DFT results

compound, symmetry, case, theory, remark, result, measured
(110)-oriented Ca2Ge3O8 surface, No. 12, 5.1 Å film, r²SCAN+D3(BJ)-ATM, -, calculated band-gap energy 3.81 eV, -
(100)-oriented Al5Ni2TaTi2 surface, No. 127, 17.2 Å film, r2SCAN, -, surface energy per unit area 1.73 J/m2, -
MnCo2Sn, P4/mmm, -, MACE-MPA-0 (machine-learned potential), -, ΔHf -0.04 eV atom⁻¹, "MnCo2Sn (Fm-3m): formation enthalpy -62.5 kJ/mol (give or take 0.029, at 298 K, by direct synthesis calorimetry)"
AlIn2P3, No. 156, -, HSE06, -, calculated widest band gap in the vicinity of the Fermi level 2.026 eV; calculated HOMO-LUMO energy gap ΔEHL 2.026 eV, -
MgTiIrPt, I-4m2, "Co substituting for Pt, 1 in 8", r2SCAN, -, ΔE_sub 1.67 eV, -
IrO2, P42/mnm, "(100) surface, 9.0 Å film", LDA, doubtful: it includes the strain energy of another functional's geometry, surface energy per unit area 2.59 J/m2, -
Ba2AuO2Br, R-3m, -, r2SCAN, -, ΔHf -2.24 eV atom⁻¹, -
CaBi2ZrO6, R3, "neutral Ca interstitial, 30-atom cell", HSE06, -, calculated widest band gap in the vicinity of the Fermi level 2.090 eV; calculated HOMO-LUMO energy gap ΔEHL 2.090 eV, -
(110)-oriented PtIrW2 surface, No. 123, 5.8 Å film, r²SCAN+rVV10+SOC, -, electron work function 4.83 eV, -
(110)-oriented AgHS surface, No. 40, 4.3 Å film, PET-MAD-S 1.6 (machine-learned potential), doubtful, surface energy per unit area 0.14 J/m2, -
SnGe5S3Te3, No. 1, "Ge-site Ga (Ga_Ge) (site 3 of 5), 1 in 10", HSE06, doubtful: it includes the strain energy of another functional's geometry, ΔE_sub -0.08 eV, -
SnCu3, -, "thin (0001)-oriented layer, about 8 Å thick, with Sb for the outermost Sn", r2SCAN, -, mean density of states in a window of roughly ±0.2 eV centred on EF 0.350 states/eV per atom, -
(0001)-oriented SnRuMg2 surface, No. 194, 8.6 Å film, r²SCAN+SOC, -, electron work function 3.21 eV, -
Cu3WMo3YO12, No. 148, -, MACE-MPA-0 (machine-learned potential), -, transverse sound velocity vt of the polycrystalline aggregate 3.053 km s⁻¹; elastic Debye temperature θD 452.2 K, -
Fe3Ti2TaAs3, No. 38, -, HSE06, -, ΔHf -0.21 eV atom⁻¹, -
BiNbZr6, No. 38, -, r²SCAN+SOC, -, average volume per atom 22.6 A^3/atom, -